We ran DFT-PBE on KBBF (KBe2BO3F2) (space group R32) (-0.75% biaxial strain in the (0001) plane) (remark: without LO-TO splitting) and found that its ω_max(Γ) is 1292 1/cm.
We ran rev-vdW-DF2 on Ge2SbAlTe5 (space group P3m1) (ordered P3m1 structure with 30% unlike-atom pairs) and found that its N(E) within ~0.4 eV of EF is 0.179 states/eV per atom and its relative energy taking the P3m1 atomic ordering with 20% unlike-species pairs as zero is 5.902 meV per atom.
When Co3O4 (space group Fd-3m) is calculated with DFT (LDA) (remark: not the ground state), the largest on-site spin moment is 2.136 μB. Experiment gives it an ordered moment of 3.02 μB (normal spinel, for Co).
When Ti2GeSiO8 (space group C2/m) is calculated with DFT-r2SCAN, the ρ_calc is 4.719 g/cm^3, the average distance from each atom to its closest neighbor is 1.843 angstrom, the cell length a is 8.937 angstrom, the b lattice parameter is 5.701 angstrom, the c lattice constant is 4.482 angstrom and the lattice angle β of the conventional cell is 90.36 °.
When BeZn3S4 (space group P3m1) (+2% biaxial strain parallel to (11-20)) is calculated with DFT-PBEsol, the volume per atom is 18.4 Å^3/atom.
We ran rSCAN on a 2D slab of niobium diselenide (-1.2% in-plane uniaxial strain perpendicular to the shortest lattice vector) and found that its work function φ is 5.69 eV.
We ran DFT-PBEsol on a 2D slab of tin diselenide (fixed ZrSe2 cell) and found that its wavenumber of the lowest-lying optical phonon at the Brillouin zone centre (negative if imaginary) is 110.4 1/cm.
When Ga3AsP2 (space group P3m1) is calculated with r2SCAN+D3(BJ) (remark: doubtful: it includes the strain energy of another functional's geometry), the ΔEf is -0.48 eV/atom.
We ran DFT-r2SCAN on potassium telluride (space group Fm-3m) and found that its Tm is 926.4 K. In experiments on it, the melting point is 1193 K (differential thermal analysis).
When Mg2CdZn5O8 (space group Cm) is calculated with LAK, the electron band mass is 0.26 m_0.
We ran DFT-PBE on Cu2GePSb (space group P4mm) and found that its ΔEf is 0.13 eV/atom.
We ran DFT-PBEsol on PdNi3Ge4 (space group Pm) (uniaxial strain ∥ [100]: -3%, transverse dimensions constant) and found that its calculated Eg is 0.00 eV.
We ran GFN1-xTB (tight binding) on CuPt-ordered Ga2PAs (remark: without LO-TO splitting) and found that its ω_max(Γ) is 303 1/cm.
When a 2D slab of SnGeSe2 (strained +2% along both in-plane axes) is calculated with DFT-PBEsol, the average distance from each atom to its closest neighbor is 2.594 angstrom, the thickness d from the bottommost to the topmost atom is 2.656 angstrom, the minimum first-shell distance around Se is 2.513 angstrom and the maximum first-shell bond length around selenium is 3.142 angstrom.
When Ag2Cu3AuSn2 (space group Pm) (+0.5% biaxial strain parallel to (001)) is calculated with DFT (LDA), the maximum first-shell bond length around copper is 2.983 angstrom and the strain perpendicular to the (001) plane is -0.634 %.
When TaZr2C2Si (space group P3m1) is calculated with PET-OMat-S (machine-learned potential), the wavenumber of the lowest-lying optical phonon at the Brillouin zone centre (negative if imaginary) is 56.34 1/cm.